In₃Ga₅P₇As (#25), neutral indium-on-phosphorus antisite (site 1 of 7), 32 atoms/cell / HSE06 (remark: doubtful: the moment doesn't fit the electron count, so bands are partly filled on this k-mesh) / computed largest spacing between adjacent energy levels near the Fermi level: 0.244 eV / computed highest occupied to lowest unoccupied eigenvalue gap: 0.000 eV / M_tot per cell: 1 μB / maximum local spin moment: 0.154 μB
PtInF₆ (#12), freestanding sheet, number of layers: 1 / optB88-vdW / formation energy: -1.77 eV/atom
Sr₃MnN₃ (#63), platinum substitutional on manganese, site fraction 1/4 / HSE06 / M_tot per cell: 1 μB / maximum local spin moment: 1.803 μB
LuFe4B (P6/mmm) / PBEsol / density of electronic states g(E) within roughly 0.4 eV on either side of the Fermi level: 0.864 states/eV per atom / spin polarization near the Fermi level: -18.19 % / maximum local spin moment: 2.264 μB
Sc₈AgGa₂ (#12), neutral scandium vacancy (13-fold site), relative to the pure elements, supercell of 33 atoms / HSE06 (remark: doubtful: it includes the strain energy of another functional's geometry) / defect formation energy: 0.41 eV
Sc₂PBi (#194), arsenic substitutional on bismuth, site fraction 1/8 / r²SCAN+rVV10 / energy of substitution: -1.19 eV
InGa₃Al₂As₆ (#6), neutral arsenic vacancy (site 2 of 6), 48 atoms/cell / r2SCAN / computed largest spacing between adjacent energy levels near the Fermi level: 0.713 eV / computed highest occupied to lowest unoccupied eigenvalue gap: 0.000 eV
GeSi₃C₃Sn (#38), (0 1 0) surface plane, 6.9 Å thick film / r2SCAN (remark: doubtful) / density of electronic states g(E) within roughly 0.2 eV on either side of the Fermi level: 0.400 states/eV per atom
GdVO₄ (gadolinium vanadate), slab model of the (100) surface, approx. thickness 7 Å, S instead of the outermost O / HISS / maximum local spin moment: 6.928 μB
Zr₁₀Ti₂PdIn₃ (#25), pair in the far arrangement / HSEsol (remark: doubtful: it includes the strain energy of another functional's geometry) / pair binding energy (negative = bound): -0.092 eV
CsVAs₂S₇ (#5) / PET-OMat-S (machine-learned potential) / highest Γ-point phonon frequency of the simulation cell: 408.3 cm⁻¹
Sr₄Fe₃IrSi₄ (#115), neutral iron vacancy (site 1 of 3), 24 atoms/cell / HSE03 / density of electronic states g(E) within roughly 0.4 eV on either side of the Fermi level: 0.571 states/eV per atom
Y5RuIr4 (P4/mmm), (110) surface, 4.8 Å film / r2SCAN / vacuum work function: 3.23 eV
SiSn (P2/m), neutral Sn interstitial, 24-atom cell / HSE06 / density of electronic states g(E) within roughly 0.4 eV on either side of the Fermi level: 0.289 states/eV per atom
Ti2NbSi2 (P4/mbm) / revTPSS / reflectivity at 589 nm: 51.56 % / refractive index at 589 nm: 3.565 / Im(ñ) at 589 nm: 2.932 / refractive index at 193 nm: 1.884 / Im(ñ) at 193 nm: 2.493
W2IrRh (I4/mmm), (100) surface, 3.9 Å film / HSEsol / density of electronic states g(E) within roughly 0.2 eV on either side of the Fermi level: 0.573 states/eV per atom
TiMoN (#109), (1 1 0) surface plane, 4.4 Å thick film / r2SCAN / computed band gap: 0.00 eV
ZnO₂ (zinc peroxide) (#205), iron substitutional on zinc, 6.25% Fe doping / HSE06 (remark: doubtful: the run may have ended in a false, metastable or unconverged electronic or spin state) / computed largest spacing between adjacent energy levels near the Fermi level: 3.046 eV / computed highest occupied to lowest unoccupied eigenvalue gap: 3.046 eV / M_tot per cell: 2 μB / maximum local spin moment: 1.911 μB [experimental value: ZnO2 (Pa-3): band gap = 4.6 eV (nanostructure, optical absorption)]
BaRuIrGe₂ (#119) / BLYP / density of electronic states g(E) within roughly 0.2 eV on either side of the Fermi level: 0.408 states/eV per atom
Li₅CuO₄, slab model of the (100) surface, ca. 10 Å thick, in the ordered crystal's own setting, outermost Li sites occupied by K / TASK / computed band gap: 0.00 eV
Ti₄Co₃IrGe₄ (#6) / PET-OMat-S (machine-learned potential) / formation energy: -0.64 eV/atom
BaGaAl (#187) / PBEsol / computed band gap: 0.00 eV
V₂HfMoO₈ (#35), (1 0 0) surface plane, 9.8 Å thick film / HSE06 / maximum local spin moment: 1.520 μB
beta1-trinickel silicide, cadmium substitutional on nickel, site fraction 1/24 / AM05 / density of electronic states g(E) within roughly 0.4 eV on either side of the Fermi level: 0.491 states/eV per atom